First-principles data

r²SCAN run on tetragonal MnRh2Sb finished: net magnetic moment = 1.1 μB per atom
rev-vdW-DF2 run on trigonal SnW2S8 (P-3m1) finished: formation energy = -0.2 eV per atom
r²SCAN run on tetragonal CaAuAg3 (I4mm), lattice fixed to that of CaAuCd3 finished: density of states within about 0.2 eV of the Fermi level = 0.394 states/eV per atom, shear modulus (Hill average) = 12.97 GPa, Young's modulus (Hill average) = 34.83 GPa, elastic constant C11 = 46.47 GPa, elastic constant C12 = 26.45 GPa, elastic constant C13 = 31.69 GPa
r2SCAN+rVV10 run on tetragonal Ba5Mn5O13 (P4/m) finished: computed band gap = 0.0 eV
WC run on orthorhombic HfTi3Ge4 (Pmmm), lattice fixed to that of HfTi3Si4 finished: density of states within about 0.2 eV of the Fermi level = 0.488 states/eV per atom
r²SCAN run on monoclinic Ir5Pt3Ni2 (Cm), Cm ordering, 55% unlike pairs finished: density = 19.90 g/cm³, mean distance to the nearest neighbour = 2.604 Å, lattice constant a = 21.77 Å, lattice constant b = 2.717 Å, lattice constant c = 4.706 Å, β of the conventional cell = 94.15 °
PBEsol run on monoclinic Ga4Al2AsSb5 (C2), (001) in-plane biaxial strain of +1%, no out-of-plane cell relaxation finished: energy relative to the unstrained cell = 1.974 meV/atom, mean in-plane stress, positive in tension = 1.271 GPa
r²SCAN run on ε-FeSi (P213), at 12 GPa finished: computed smallest direct gap = 0.328 eV [expt.: FeSi (cubic FeSi (B20), P213) at ambient pressure: smallest direct gap = 0.07 eV (single crystal, 7 K, spectroscopic ellipsometry)]
SevenNet-0 (machine-learned potential) run on rhombohedral Mn2Fe2Co3 (R3m) finished: shear modulus (Hill average) = 68.82 GPa, Young's modulus (Hill average) = 191.0 GPa, elastic constant C11 = 420.2 GPa, elastic constant C12 = 225.3 GPa, elastic constant C13 = 178.0 GPa, elastic constant C33 = 548.1 GPa
PET-MAD-S 1.6 (machine-learned potential) run on BaAlTe2F (P4/mmm), on the lattice of BaScTe2F finished: shear modulus (Hill average) = 25.84 GPa, Young's modulus (Hill average) = 61.78 GPa, elastic constant C11 = 62.42 GPa, elastic constant C12 = 24.01 GPa, elastic constant C13 = 16.22 GPa, elastic constant C33 = 66.86 GPa
LDA run on orthorhombic BiInS3 (Cmc21) finished: volume = 25 Å³ per atom
PBEsol run on rhombohedral Lu4ZrSn3O14 (R-3m), lattice fixed to that of Lu4Sn3GeO14 (remark: doubtful) finished: hole mass (harmonic mean over directions) = 1.134 m_e
HSE06 run on tetragonal Ti4CoCu8Al3 (P4/mmm), pressure: 12 GPa (remark: doubtful: the cell isn't fully relaxed) finished: computed band gap = 0.0 eV
MACE-MPA-0+D3(BJ) (machine-learned potential) run on orthorhombic CaSi2O5 (Cmcm) (remark: without LO-TO splitting) finished: highest zone-center phonon frequency = 1154 cm⁻¹
DD-RSH-CAM run on orthorhombic NbOBr3 (Aem2) finished: computed smallest direct gap = 4.086 eV
GLLB-SC run on orthorhombic InAlPAs (Pmm2) finished: computed band gap = 2.1 eV
HSE06 run on monoclinic MoAu5 (P2/m) (remark: doubtful: it includes the strain energy of another functional's geometry) finished: formation energy = 0.3 eV per atom
r2SCAN+rVV10 run on triclinic NiAg2Cu2Ir2 (P1), P1 ordering, 46% unlike pairs (remark: doubtful: it includes the strain energy of another functional's geometry) finished: formation energy = 0.3 eV per atom
HSE06 run on orthorhombic In2O3 (Cmc21), -3% equibiaxial strain in (001) finished: mean electron effective mass = 0.32 electron masses [expt.: unstrained In2O3 (Ia-3): electron mass = 0.3 m_e (crystalline)]
HSE06+D3 run on orthorhombic Ti2I5Br (Amm2), +2% equibiaxial strain in (001) finished: lattice constant a = 6.469 Å, lattice constant b = 13.03 Å, lattice constant c = 7.123 Å, density = 4.481 g/cm³, mean distance to the nearest neighbour = 2.690 Å, shortest distance from Br to its first shell of neighbours = 2.517 Å
r²SCAN run on Pb4GeS2Se3 (R-3m), -1% biaxial strain in the (11-20) plane finished: volume = 27 Å³ per atom
rVV10 run on C16H14IN3S2 (P1) (remark: doubtful: the cell isn't fully relaxed) finished: hole mass (harmonic mean over directions) = 6.830 m_e
r²SCAN run on rhombohedral Zn3V2O8 (R-3m), -1% equibiaxial strain in (0001) finished: volume = 11 Å³ per atom
PBEsol run on monoclinic CrInTe4 (P2/m) finished: mean distance from the In site to its 4 nearest neighbours = 2.970 Å
TASK run on alpha-B (R-3m), ε_[11-20] = -1.6%, uniaxial finished: hole mass (harmonic mean over directions) = 0.234 m_e [expt.: unstrained B (β-rhombohedral, R-3m): hole mass = 1.8 m_e]
B1WC run on trigonal AlGeP (P3m1) finished: computed band gap = 1.4 eV
PBEsol run on monoclinic LiCN (Cc), pressure: 0.5 GPa finished: bulk modulus = 28 GPa
r2SCAN+rVV10 run on Sn2SSe3 (Pmn21) (remark: doubtful) finished: mean electron effective mass = 0.32 electron masses
PBEsol run on orthorhombic IrCo5Ag2 (Amm2), ε_[001] = -1%, uniaxial finished: net magnetic moment = 1.2 μB per atom
PBEsol run on rhombohedral Cd3Zn4S5Se2 (R3m), lattice fixed to that of Mg3Zn4S5Se2 finished: mean electron effective mass = 0.13 electron masses
r²SCAN run on hexagonal Ru2Si (P63/mmc) finished: density = 9.672 g/cm³, mean distance to the nearest neighbour = 2.481 Å, lattice constant a = 4.153 Å, lattice constant c = 5.291 Å, mean distance from the Ru site to its first shell of neighbours = 2.683 Å [expt.: Ru2Si (Pnma): density = 9.749 g/cm³ (X-ray)]
PBEsol run on Ti5Ga3 (Cmmm) finished: lowest optical phonon at the zone centre (negative if imaginary) = 15.05 cm⁻¹